Simulation summary

LuNiP [F-43m] by DFT (PBE) => softest optical mode frequency at q = 0 (negative if unstable) 202.8 cm^-1
Mg4SnGeSi2N8 [P1] by HSE06@PBE => theoretical bandgap energy 4.16 eV
NaInSe2 [R-3m] by MACE-MPA-0 (machine-learned potential) => average volume per atom 24.7 Å³/atom; vs expt.: volume = 23.79 Å³/atom (diffraction)
MoReTe4 [P-6m2], at 3 GPa by rVV10 => magnetization M 0.10 Bohr magnetons per atom